Q: What does a Pourbaix diagram (r²SCAN, with tabulated energies of ions and oxides) give for B2 CaCd (pH: 7)?
A: The Gibbs free energy relative to the stable Pourbaix phases at 0 V and pH 7 is 2.42 eV atom⁻¹, the dissolved plus gaseous atom fraction on an O- and H-free basis (pH = 7, E = 0 V) is 100 % and the V(O-containing solid products)/V(parent) at pH 7, E = 0 V is 0.0.